Computed values

[DFT (PBEsol)] HfPd3 (space group No. 166): formation energy = -0.9 eV per atom [observed: HfPd3 (P63/mmc): formation enthalpy -354 kJ/mol (powder, direct synthesis calorimetry)]
[HSE06 hybrid DFT] PbAl2ZrO6 (space group No. 164): formation energy = -2.6 eV per atom
[DFT-LDA] Na10LiCuAs4 (space group No. 10) (remark: doubtful: it includes the strain energy of another functional's geometry): formation energy = -0.4 eV per atom
[MACE-MPA-0 (machine-learned potential)] CoPt5 (space group Cmmm): formation energy = -0.1 eV per atom